DFT results

- antifluorite K2O in Fm-3m, No. 225: PET-MAD-S 1.6+D3(BJ) (machine-learned potential) cell volume per atom 20.9 Å3/atom [experiment: volume = 22.22 Å³/atom (diffraction)]
- ordered Mg0.5Zn0.5O in I41/amd, No. 141, under 2.5 GPa: vdW-DF3-opt1 cell volume per atom 9.4 Å3/atom
- Zn8S6TeSe in Pm: MACE-MPA-0 (machine-learned potential) cell volume per atom 21.7 Å3/atom
- TaNiCu2 in P4/mmm: r²SCAN cell volume per atom 12.8 Å3/atom
- AgNi4Sn in F-43m, No. 216: HSE cell volume per atom 13.1 Å3/atom
- antiperovskite AlCTi3, -1.2% (001) biaxial strain: HSE cell volume per atom 14.0 Å3/atom
- CdI6Pb2 in P-31m, No. 162, under 3 GPa: CHGNet 0.3.0+D3(BJ) (machine-learned potential) (remark: doubtful: it relaxed to a cell whose proportions differ from the given one's by over 8%) cell volume per atom 34.8 Å3/atom
- Cr3Ir2PtZr6 in Cmmm, No. 65: r²SCAN cell volume per atom 17.7 Å3/atom
- Au2HgScSi2 in Amm2, No. 38: r²SCAN cell volume per atom 18.5 Å3/atom
- Si4Ta3 in I4/mmm, No. 139: HSE cell volume per atom 15.1 Å3/atom
- Al2Co9Ga in Immm, No. 71: SevenNet-0 (machine-learned potential) cell volume per atom 11.3 Å3/atom
- AgLiPd2Zr2 in Amm2, No. 38: MACE-MPA-0 (machine-learned potential) cell volume per atom 18.1 Å3/atom